First-principles data

- CdPt3Mg4 in P4/mmm, tetragonal: AM05 theoretical energy band gap 0.00 eV
- ordered GaTe0.5Se0.5 in P6_3mc, hexagonal, +1.6% isotropic strain within the (0001) plane: GW (G0W0 from PBEsol) theoretical energy band gap 0.54 eV [measured: GaTe0.5Se0.5 (alloy, monoclinic, C2/m): band gap = 1.8 eV (nanostructure, photoluminescence)]
- MoNbSi2C4 in P3m1, trigonal, P3m1 site ordering, fraction of unlike pairs = 20%: r2SCAN theoretical energy band gap 0.00 eV
- Ru3AgCu4 in Cm: HSE06 theoretical energy band gap 0.00 eV
- CsCl-type CoSi, -1.5% isotropic strain within the (001) plane: GW (G0W0 from PBEsol) theoretical energy band gap 0.00 eV
- MoTa4Zr in Amm2, orthorhombic, +3% isotropic strain within the (010) plane: SCAN+rVV10 theoretical energy band gap 0.00 eV
- AuAgBa4O6 in Cmcm, orthorhombic, at p = 20 GPa: sX-LDA theoretical energy band gap 2.61 eV
- MgCa2AsN in P4/mmm, tetragonal: r2SCAN theoretical energy band gap 0.00 eV
- ZrTiIr6 in Fm-3m, -1.6% uniaxial strain along [001]: TM theoretical energy band gap 0.00 eV
- sudovikovite (PtSe2), +1.8% [1-100]/[11-20] shear strain: HSE06+D3(BJ) theoretical energy band gap 0.00 eV [measured: PtSe2 (1T, P-3m1): band gap = 0.62 eV (film, bilayer, scanning tunneling spectroscopy)]
- Nb3LiO8 in P2_1/c, monoclinic: HSE06 theoretical energy band gap 4.63 eV [measured: band gap = 3.71 eV (powder, diffuse reflectance)]
- BiAg3O4 in P-43m, cubic: HSE06 theoretical energy band gap 0.00 eV
- CrTa3Zr2 in R-3m, rhombohedral: HSEsol theoretical energy band gap 0.00 eV
- Ru3FeCa2Si2P2 in Cm, monoclinic: PBEsol theoretical energy band gap 0.00 eV
- C10H24P2O4 in C2/m, monoclinic: HSE06+D3(BJ) theoretical energy band gap 4.87 eV
- Ni9CrSc2 in P4/mmm, tetragonal: AM05+SOC theoretical energy band gap 0.00 eV